First-principles data

PET-MAD-S 1.6 (machine-learned potential) predicts that the (100) surface plane of Al<sub>2</sub>Cu (C2/m, no. 12) (6.7 Å thick layer) has a surface energy of 1.05 J/m2.
LDA gives W-site Bi in 2H-WSe<sub>2</sub> (1 in every 8 substituted) (remark: doubtful) a net spin moment of the cell of 0.000 μB and a largest spin moment on one atom of 0.000 μB.
r2SCAN predicts that N-site O in AlN (F-43m, no. 216) (1 in every 27 substituted) (remark: doubtful) has a net spin moment of the cell of 0.333 μB and a largest spin moment on one atom of 0.001 μB.
HSE06@PBE gives the (11-20) surface plane of ordered Ba<sub>0.5</sub>Sr<sub>0.5</sub>F<sub>2</sub> (R-3m, no. 166) (4.3 Å thick layer) an ionization energy of 8.68 eV.
Experiment gives bulk CaSb2 (P21/m) a band gap of 0 eV (a metal, no gap). PBE gives the (010) surface plane of CaSb<sub>2</sub> (P2<sub>1</sub>/m, no. 11) (4.3 Å thick layer) a calculated band gap of 0.00 eV.
PBEsol predicts that MgCdIn<sub>4</sub>O<sub>8</sub> (F-43m, no. 216) has a mean electronic relative permittivity of 4.466.
revPBE gives Au<sub>3</sub>Bi (Pmmn, no. 59) (remark: doubtful: it includes the strain energy of another functional's geometry) a formation energy of -0.01 eV/atom.
SevenNet-0 (machine-learned potential) gives MgZn<sub>2</sub>Cd<sub>2</sub>O<sub>5</sub> (Cm, no. 8) a transverse speed of sound in a polycrystal of 2.375 km/s and an elastic Debye temperature of 330.3 K.
r²SCAN+D3(BJ) gives a neutral As vacancy (site 2 of 5) in In<sub>7</sub>P<sub>2</sub>As<sub>5</sub> (R3m, no. 160) (42-site supercell) (remark: doubtful) a calculated widest gap near the Fermi level of 0.202 eV.
r2SCAN gives Al2AsN (Cm) a volume of 15.6 Å³/atom.
Measurements on WC (α, P-6m2) find a formation enthalpy of -9.67 kcal/mol, or -0.21 eV/atom (298.15 K). PET-OMAD-S (machine-learned potential) gives WC (Cmcm, no. 63) a formation energy of 0.34 eV/atom.
r2SCAN gives Cs<sub>3</sub>Bi<sub>2</sub>AsF<sub>18</sub> (P-3, no. 147) an energy of mixing from CsAsF6 and CsBiF6 in the R-3 structure of 2.301 meV/atom.